Calculated properties

compound; space group; system; theory; result; observed
Ta₄Nb₂N₃; Cm, monoclinic; -; PBE; theoretical band gap 0.00 eV; -
TiS₂; P3̄m1, trigonal; sheet, layer count 2; PBE+D3(BJ); cleavage energy 0.56 J/m²; -
Ta₃S₅Te; Cm, monoclinic; -; PBE+D3(BJ); volume 20.6 Å³ per atom; -
BaCuF₄; Cmc2₁, orthorhombic; -; PBEsol; "lattice constant a 4.241 Å; lattice constant b 14.26 Å; lattice constant c 5.679 Å; density 5.357 g/cm³; mean distance to the nearest neighbour 2.088 Å; shortest distance between two atoms 1.946 Å"; a = 4.476, b = 13.972, c = 5.551 Å (diffraction, on the paper's own axes)